First-principles data

1. monoclinic C4H12Br4CuN2 [C2/c, No. 15], at p = 6 GPa: HSE06+D3 (remark: without LO-TO splitting) highest-frequency Γ mode without LO–TO splitting 3294 cm^-1
2. trigonal ULi4Na2O6 [P-3m1, No. 164]: r2SCAN+D3(BJ)-ATM (remark: without LO-TO splitting) highest-frequency Γ mode without LO–TO splitting 760 cm^-1
3. tetragonal Co3Ir4V [I4/mmm, No. 139]: PBEsol (remark: without LO-TO splitting) highest-frequency Γ mode without LO–TO splitting 297 cm^-1
4. monoclinic Pd3RuGe4 [Pm, No. 6]: SevenNet-l3i5 (machine-learned potential) (remark: without LO-TO splitting) highest-frequency Γ mode without LO–TO splitting 218 cm^-1
5. tetragonal ordered Sn0.2Ge0.8Se0.2Te0.8 [I4/mmm, No. 139]: PET-MAD-S 1.6 (machine-learned potential) (remark: without LO-TO splitting) highest-frequency Γ mode without LO–TO splitting 138 cm^-1
6. rhombohedral ordered Cd0.6Zn0.4Se0.6Te0.4 [R3m, No. 160]: MACE-MPA-0 (machine-learned potential) (remark: without LO-TO splitting) highest-frequency Γ mode without LO–TO splitting 151 cm^-1
7. Sn3Si2GeN8 [Cm]: PBEsol (remark: without LO-TO splitting) highest-frequency Γ mode without LO–TO splitting 862 cm^-1
8. rhombohedral RuNa2Br6 [R-3, No. 148]: rev-vdW-DF2 (remark: without LO-TO splitting) highest-frequency Γ mode without LO–TO splitting 232 cm^-1
9. tetragonal Bi3O4Br [P4/mmm, No. 123]: PBEsol (remark: without LO-TO splitting) highest-frequency Γ mode without LO–TO splitting 489 cm^-1
10. tetragonal In2ZnRh4Fe [P4/mmm, No. 123]: MACE-MPA-0 (machine-learned potential) (remark: without LO-TO splitting) highest-frequency Γ mode without LO–TO splitting 218 cm^-1
11. Hg7Al [Fm-3m]: PBEsol+D3(BJ)-ATM (remark: without LO-TO splitting) highest-frequency Γ mode without LO–TO splitting 131 cm^-1
12. tetragonal ZnPt4Fe [P4/mmm, No. 123]: PET-OMat-S (machine-learned potential) (remark: without LO-TO splitting) highest-frequency Γ mode without LO–TO splitting 241 cm^-1
13. monoclinic Al8Ti3Ta [Cm, No. 8]: PET-OMat-S (machine-learned potential) (remark: without LO-TO splitting) highest-frequency Γ mode without LO–TO splitting 385 cm^-1
14. trigonal CdGeTeO6 [P312, No. 149]: SevenNet-l3i5 (machine-learned potential) (remark: without LO-TO splitting) highest-frequency Γ mode without LO–TO splitting 667 cm^-1
15. orthorhombic Bi4La5Sb [Immm, No. 71]: PET-OMat-S (machine-learned potential) (remark: without LO-TO splitting) highest-frequency Γ mode without LO–TO splitting 125 cm^-1
16. monoclinic C10H24N2NiO6 [C2, No. 5]: r2SCAN+rVV10 (remark: without LO-TO splitting) highest-frequency Γ mode without LO–TO splitting 3484 cm^-1
17. Mg4Pt3Hg [P4/mmm]: PET-OMat-S (machine-learned potential) (remark: without LO-TO splitting) highest-frequency Γ mode without LO–TO splitting 298 cm^-1
18. rhombohedral V6C3O [R3, No. 146]: PET-OMAD-S (machine-learned potential) (remark: without LO-TO splitting) highest-frequency Γ mode without LO–TO splitting 725 cm^-1
19. monoclinic CrZr5N6 [C2/m, No. 12]: SevenNet-0 (machine-learned potential) (remark: not the ground state; without LO-TO splitting) highest-frequency Γ mode without LO–TO splitting 501 cm^-1
20. rhombohedral CS14 [R-3m, No. 166]: HSE06+D3(BJ) (remark: without LO-TO splitting) highest-frequency Γ mode without LO–TO splitting 1562 cm^-1
21. orthorhombic InAlGa4N6 [Cmmm, No. 65], +1.6% [001] uniaxial strain, lateral dimensions fixed: PBEsol (remark: without LO-TO splitting) highest-frequency Γ mode without LO–TO splitting 663 cm^-1
22. IrMn7 [Fm-3m]: MACE-MPA-0 (machine-learned potential) (remark: without LO-TO splitting) highest-frequency Γ mode without LO–TO splitting 133 cm^-1
23. hexagonal Hf3Nb3GeSi2 [P-62m, No. 189]: PET-OMat-S (machine-learned potential) (remark: without LO-TO splitting) highest-frequency Γ mode without LO–TO splitting 369 cm^-1
24. LiNi4Sb2 [R-3m]: MACE-MPA-0 (machine-learned potential) (remark: without LO-TO splitting) highest-frequency Γ mode without LO–TO splitting 246 cm^-1
25. monoclinic YCa2SrTe4 [P2/m, No. 10]: PBEsol (remark: without LO-TO splitting) highest-frequency Γ mode without LO–TO splitting 200 cm^-1
26. CdSnZn2O4 [P2/m]: MACE-MPA-0 (machine-learned potential) (remark: without LO-TO splitting) highest-frequency Γ mode without LO–TO splitting 444 cm^-1
27. monoclinic PdIr2CoGe4 [Pm, No. 6]: PET-OMat-S (machine-learned potential) (remark: without LO-TO splitting) highest-frequency Γ mode without LO–TO splitting 266 cm^-1
28. orthorhombic RuLaSi2 [Cmcm, No. 63]: r²SCAN (remark: without LO-TO splitting) highest-frequency Γ mode without LO–TO splitting 406 cm^-1
29. tetragonal Al5PtRu5Nb [I-4m2, No. 119]: HSE06 (remark: without LO-TO splitting) highest-frequency Γ mode without LO–TO splitting 391 cm^-1
30. orthorhombic Al2NiRh [Pmma, No. 51]: PET-OMat-S (machine-learned potential) (remark: without LO-TO splitting) highest-frequency Γ mode without LO–TO splitting 347 cm^-1
31. gray As [R-3m, No. 166]: rVV10 (remark: without LO-TO splitting) highest-frequency Γ mode without LO–TO splitting 244 cm^-1 [measured: highest zone-centre phonon = 256 cm⁻¹ (at room temperature, by Raman spectroscopy, on a single crystal)]
32. Mn5Fe2Ni7 [P4/mmm]: r²SCAN (remark: without LO-TO splitting) highest-frequency Γ mode without LO–TO splitting 266 cm^-1